First-principles data

Task: estimate the EAM (force field) result for Mo6Co7 in R-3m (+0.8% uniaxial strain along [0001]).
Answer: volume 14 Å³ per atom
In experiments on unstrained Mo6Co7 (R-3m), the volume is 12.90 Å³/atom (diffraction).

Task: estimate the MS0 result for HgPbSSe in P2/m.
Answer: volume 25 Å³ per atom

Q: What does MACE-MPA-0 (machine-learned potential) give for GaPd2Sc3Zn3 in P-6?
A: The volume is 18 Å³ per atom.

Task: estimate the PET-OMAD-S (machine-learned potential) result for Sn5SSe3Te in I4mm (at 1 GPa).
Answer: volume 26 Å³ per atom